{"formula": "LuTaO4 (lutetium orthotantalate)", "sg": "I41/a, No. 88", "experiment": "LuTaO4 (M'-type fergusonite, P2/a, P2/c): electronic permittivity 4.18 (ceramic, 300 K, infrared reflectivity fit)", "xc": "GGA-PBEsol", "average ε_∞": 4.797, "direction-averaged n(0)": 2.190, "optical birefringence (extraordinary minus ordinary)": -0.059}
{"formula": "InAsO4 (indium(III) arsenate)", "sg": "Cmcm, No. 63", "xc": "GGA-PBEsol", "average ε_∞": 3.811, "κ_l,avg (300 K) [W/m-K]": 8.896, "average κ_L at room temperature (isotopically pure) [W/m-K]": 8.903, "direction-averaged n(0)": 1.952}
{"formula": "RbSnInBr4Cl2", "sg": "C2", "xc": "r²SCAN", "average ε_∞": 3.173, "direction-averaged n(0)": 1.781}
{"formula": "ZrRb2ClI5", "sg": "I4mm, No. 107", "xc": "GGA-PBEsol", "average ε_∞": 4.454, "direction-averaged n(0)": 2.110}
{"formula": "HfGe5N8", "sg": "I-4, No. 82", "xc": "r²SCAN+D3(BJ)", "average ε_∞": 5.642, "direction-averaged n(0)": 2.375}
{"formula": "Ga2MgGeN4", "sg": "Pmm2, No. 25", "xc": "GGA-PBEsol", "remark": "doubtful", "average ε_∞": 5.848, "κ_l,avg (300 K) [W/m-K]": 60.62, "average κ_L at room temperature (isotopically pure) [W/m-K]": 65.17, "direction-averaged n(0)": 2.418}
{"formula": "TlRb2NaBr6", "sg": "R-3, No. 148", "xc": "r²SCAN", "average ε_∞": 3.388, "direction-averaged n(0)": 1.841}
{"formula": "AlGaSc2N4", "sg": "P4/mmm, No. 123", "xc": "GGA-PBEsol", "remark": "doubtful", "average ε_∞": 11.22, "direction-averaged n(0)": 3.350}
{"formula": "KCsClI", "sg": "R3m, No. 160", "xc": "r²SCAN", "average ε_∞": 2.545, "direction-averaged n(0)": 1.595, "optical birefringence (extraordinary minus ordinary)": 0.002}
{"formula": "Tl2YLaS4", "sg": "P2/m, No. 10", "xc": "GGA-PBEsol", "average ε_∞": 7.465, "direction-averaged n(0)": 2.732}
{"formula": "Al2Ca3Te6", "sg": "R3, No. 146", "xc": "r²SCAN+D4", "remark": "doubtful", "average ε_∞": 5.952, "direction-averaged n(0)": 2.440}
{"formula": "Sr2ZrTiO6", "sg": "Pm", "xc": "GGA-PBEsol", "average ε_∞": 3.454, "direction-averaged n(0)": 1.858}
{"formula": "CaSr3SO3", "sg": "Pm-3m, No. 221", "xc": "GGA-PBEsol", "average ε_∞": 4.340, "direction-averaged n(0)": 2.083, "optical birefringence (extraordinary minus ordinary)": 0.000}
{"formula": "ordered In0.2Al0.8Sb", "sg": "I-4, No. 82", "xc": "GGA-PBEsol", "remark": "doubtful", "average ε_∞": 12.77, "direction-averaged n(0)": 3.574}
{"formula": "IrRh3P4S4", "sg": "R3", "xc": "GGA-PBEsol", "average ε_∞": 16.48, "direction-averaged n(0)": 4.060}
{"formula": "ordered ZnSe0.5Te0.5", "sg": "Pmc21, No. 26", "xc": "GGA-PBEsol", "remark": "doubtful", "average ε_∞": 8.130, "κ_l,avg (300 K) [W/m-K]": 10.25, "average κ_L at room temperature (isotopically pure) [W/m-K]": 10.63, "direction-averaged n(0)": 2.851}
{"formula": "ZrBaN2O8", "sg": "P-3m1, No. 164", "xc": "HLE16", "average ε_∞": 3.225, "direction-averaged n(0)": 1.796, "optical birefringence (extraordinary minus ordinary)": -0.077}
{"formula": "CdAu2SiSe2Te2", "sg": "C2, No. 5", "xc": "GGA-PBEsol", "remark": "doubtful", "average ε_∞": 13.60, "direction-averaged n(0)": 3.687}
{"formula": "Mg2Cd3Se2Te3", "sg": "Imm2", "case": "at 4 GPa", "xc": "GGA-PBEsol", "remark": "doubtful", "average ε_∞": 6.931, "direction-averaged n(0)": 2.633}
{"formula": "Ba2Ga2Al2Se7S", "sg": "Cm", "xc": "r²SCAN", "average ε_∞": 4.974, "direction-averaged n(0)": 2.230}
{"formula": "Zn4Se3SF4", "sg": "P1, No. 1", "xc": "GGA-PBEsol", "average ε_∞": 4.188, "direction-averaged n(0)": 2.046}
{"formula": "Al2Zn3S5Se", "sg": "R3, No. 146", "case": "-1.5% biaxial strain in (0001), no Poisson relaxation", "xc": "r²SCAN+D3(BJ)", "average ε_∞": 5.142, "direction-averaged n(0)": 2.268, "optical birefringence (extraordinary minus ordinary)": 0.027}
{"formula": "Al3Ga2InP6", "sg": "Pmm2, No. 25", "xc": "GGA-PBEsol", "remark": "doubtful", "average ε_∞": 9.479, "κ_l,avg (300 K) [W/m-K]": 26.09, "average κ_L at room temperature (isotopically pure) [W/m-K]": 26.45, "direction-averaged n(0)": 3.079}
{"formula": "Rb2LiAlF6", "sg": "Fm-3m", "xc": "LDA", "average ε_∞": 2.214, "direction-averaged n(0)": 1.488, "optical birefringence (extraordinary minus ordinary)": 0.000}
{"formula": "LaLi2InO4", "sg": "P-3m1", "xc": "GGA-PBEsol", "average ε_∞": 3.869, "direction-averaged n(0)": 1.967, "optical birefringence (extraordinary minus ordinary)": -0.362}
{"formula": "AlGa3BP5", "sg": "Imm2, No. 44", "xc": "GGA-PBEsol", "remark": "doubtful", "average ε_∞": 10.66, "direction-averaged n(0)": 3.265}
{"formula": "In3Al4As7", "sg": "R3m", "xc": "GGA-PBEsol", "remark": "doubtful", "average ε_∞": 11.55, "κ_l,avg (300 K) [W/m-K]": 16.73, "300 K lattice thermal conductivity (LTC) transverse to the c axis [W/m-K]": 19.95, "κ_ph ∥ c at room temperature [W/m-K]": 10.31, "average κ_L at room temperature (isotopically pure) [W/m-K]": 16.75, "direction-averaged n(0)": 3.398}
{"formula": "ZnCd2MgSe4", "sg": "R3m, No. 160", "xc": "GGA-PBEsol", "remark": "doubtful", "average ε_∞": 6.886, "direction-averaged n(0)": 2.624}
{"formula": "Sr4SbPBr2", "sg": "I-4m2, No. 119", "case": "at p = 2 GPa", "xc": "GGA-PBEsol", "remark": "doubtful", "average ε_∞": 7.297, "direction-averaged n(0)": 2.701}
{"formula": "Mg4BiAsN6", "sg": "Cm", "xc": "GGA-PBEsol", "remark": "doubtful", "average ε_∞": 6.106, "direction-averaged n(0)": 2.471}
{"formula": "Cd5S4Se", "sg": "R3m", "xc": "GGA-PBEsol", "remark": "doubtful", "average ε_∞": 6.803, "direction-averaged n(0)": 2.608}
{"formula": "LiNb3O8 (lithium triniobate)", "sg": "Cm, No. 8", "xc": "r²SCAN+D3(BJ)-ATM", "average ε_∞": 4.519, "direction-averaged n(0)": 2.126}